Calculated properties

Crystal & Symmetry & System & Functional & Remark & Result & experiment \\
\hline
wurtzite indium monophosphide & No. 186 & +1.2% uniaxial strain along [0001] & GGA-PBEsol & - & strain-induced change in total energy 1.281 meV/atom; longitudinal stress in uniaxial tension (+) or compression (−) 1.378 GPa & - \\
ZnGeN2 (zinc germanium dinitride) & No. 160 & on the lattice of ZnSiN2 & PET-OMat-S+D3(BJ) (machine-learned potential) & without LO-TO splitting & highest optical phonon frequency at Γ 842 cm⁻¹ & unstrained ZnGeN2 (Pna21): highest zone-centre phonon 785.9 cm⁻¹ (single crystal, polarized micro-Raman) \\